{"compound": "Ca2LaTaN4", "space_group": "Pmn21, no. 31", "system": "Si incorporated on the N sublattice (site 3 of 3), 1 in every 16 substituted", "method": "HSE06", "lattice constant a [Å]": 7.683, "lattice constant b [Å]": 6.762, "lattice constant c [Å]": 5.692, "mean distance from the doped site to its nearest neighbour [Å]": 2.483, "change in volume per atom [%]": 4.942}
{"compound": "Ba2NH", "space_group": "P-3m1, no. 164", "method": "r2SCAN", "elastic constant C44 [GPa]": 15.87, "Poisson's ratio (Hill average)": 0.269, "longitudinal speed of sound in a polycrystal [km/s]": 3.335, "transverse speed of sound in a polycrystal [km/s]": 1.876, "elastic Debye temperature [K]": 218.4}
{"compound": "chalcopyrite CuAlSe2", "space_group": "I-42d", "lab value": "band gap = 2.74 eV (single crystal, 77 K, photoreflectance A exciton)", "method": "LDA", "calculated widest gap near the Fermi level [eV]": 0.830, "calculated gap between filled and empty levels [eV]": 0.830}
{"compound": "TaNbSn4", "space_group": "I4/mcm, no. 140", "method": "r2SCAN-L", "density of states within about 0.4 eV of the Fermi level [states/eV per atom]": 0.567}
{"compound": "InAl2NAs2", "space_group": "Cm", "system": "(010) surface, 5.6 Å film", "method": "LDA", "remark": "doubtful: it includes the strain energy of another functional's geometry", "surface energy [J/m2]": 0.89}
{"compound": "PbO", "space_group": "P212121", "system": "(100) surface, 7.9 Å film", "method": "GAM", "electron affinity [eV]": 2.70}
{"compound": "MoNi5", "space_group": "P-62m, no. 189", "system": "vanadium incorporated on the Mo sublattice, 1 in every 6 substituted", "method": "OFR2", "remark": "doubtful: it includes the strain energy of another functional's geometry", "substitution energy [eV]": -0.59}
{"compound": "Sr3Ca5Ni2S12", "space_group": "R32, no. 155", "method": "PBEsol", "hole mass (harmonic mean over directions) [m_e]": 0.643, "energy of mixing from Ca4NiS6 and Sr4NiS6 in the R-3c structure [meV/atom]": -1.033}
{"compound": "CdHg2Te3(110)", "space_group": "F222, no. 22", "system": "7.5 Å thick", "method": "PBEsol", "mean distance to the nearest neighbour [Å]": 2.786, "distance between the film's outermost nuclei [Å]": 6.087, "shortest distance between two atoms [Å]": 2.668}
{"compound": "Pt3Si", "space_group": "Pnma, no. 62", "method": "r2SCAN", "density of states within about 0.4 eV of the Fermi level [states/eV per atom]": 0.297}
{"compound": "Ru2O5(001)", "space_group": "C2/m, no. 12", "system": "9.7 Å thick", "method": "WC", "density of states within about 0.2 eV of the Fermi level [states/eV per atom]": 0.607}
{"compound": "CoNi", "space_group": "Pnma", "method": "AM05", "remark": "doubtful: it includes the strain energy of another functional's geometry", "energy of formation [eV/atom]": 0.00}